Formula  Space group  Case  measured  Theory  Remark  Result
Cs2ZrSnTe4  P2/c  (10-1) surface, slab: large  -  the study of adsorption in HSE06 (starting from r2SCAN+rVV10's structures)  -  adsorption energy of H2O by HSE06 -0.64 eV
monoclinic Be8Se9  C2  -  -  r2SCAN+rVV10  -  calculated band gap 1.51 eV
monoclinic K2BeSiS4  P2/c  compare: mixture  -  LDA  -  volume in LDA 22.16 Å³ per atom; formation energy in LDA -1.149 eV per atom
tetragonal KSc2OTe2  P4/mmm  -  -  r2SCAN  -  shear modulus 22 GPa; Young's modulus 56 GPa
tetragonal V2FePd3  P4/mmm  -  -  r2SCAN  -  density 9.44 g/cm³; energy above competing phases 144 meV/atom; cohesive energy 4.51 eV/atom; states at Fermi level 0.78 per eV per atom
Ba2CuO3  Immm  -  -  r2SCAN+U  -  bulk modulus 91 GPa
monoclinic CsSrDySe3  P21/c  -  -  r2SCAN  -  density 5.30 g/cm³; energy above competing phases 38 meV/atom
orthorhombic Mg2MnN2  Ibam  (010) surface  -  r2SCAN+rVV10  -  surface energy 1.81 J/m2
cubic YAg2In  Fm-3m  -  volume = 20.66 Å³/atom (diffraction)  r2SCAN  -  volume 21.0 Å³/atom
rhombohedral Zn5Ga2O8  R3m  -  -  r2SCAN  -  magnetic moment 0.00 μB/atom
cubic ordered Ga0.5Al1.5O3  Ia-3  -  -  r2SCAN  -  bulk modulus 233 GPa
CaC2-type barium dioxide  -  -  -  r2SCAN  -  density-of-states mass of the electrons 0.66 mₑ; density-of-states mass of the holes 6.21 mₑ; electrons' least distance to the next band, among the states near their edge 1.69 eV; electron mass in the lightest direction 0.44 mₑ; electron mass in the heaviest direction 1.56 mₑ; distance from the electrons' edge to the other spin's 0.00 eV
monoclinic Lu8O11  Cc  -  -  HSE06  -  calculated band gap 2.06 eV
Ba2LuHfHO5  Pma2  -  -  r2SCAN+U ΔSCF, scaled to measurement  in a strongly distorted host  estimated energy of Ce³⁺'s lowest 4f-5d absorption 2.34 eV
monoclinic Y2Cu5Be2Al3  P2/m  -  -  r2SCAN  -  shear modulus 71 GPa; Young's modulus 176 GPa
Cu4In3Si4BS16  P-4  -  -  r2SCAN  -  shear modulus 26 GPa; Young's modulus 67 GPa
cubic Th3(BO3)4  I-43d  -  -  HSE06  -  calculated band gap 4.63 eV
hexagonal InAlO3  P63mc  (10-10) surface  -  r2SCAN  -  surface energy 1.44 J/m2
CrSb2O6  C2/c  -  -  r2SCAN+U  -  mean surface energy of the equilibrium shape 0.92 J/m²; share of the equilibrium shape on its main form of face 51 %; flatness of the equilibrium shape 2.11; elongation of the equilibrium shape 1.15; formation energy of a 5 nm particle -1.755 eV per atom
FeNiAs  Pm  (111) surface, slab: large  -  r2SCAN  -  adsorption energy of F by r2SCAN -0.85 eV
orthorhombic Y3Ni2RhAs3  Cmcm  -  -  r2SCAN  -  formation energy -1.19 eV/atom
cubic Ru13Ir14  Fm-3m  -  -  r2SCAN  -  density 17.74 g/cm³; energy above competing phases 42 meV/atom; cohesive energy 6.73 eV/atom; states at Fermi level 0.87 per eV per atom
CaNiGe3  Pm-3n  (100) surface, no spin  -  r2SCAN  -  surface energy 0.64 J/m2
rhombohedral yttrium cyanamide  R-3c  -  -  a calculation of effective masses (r2SCAN on HSE06's structure, without spin-orbit coupling)  -  holes' distance to the next band at their edge 0.06 eV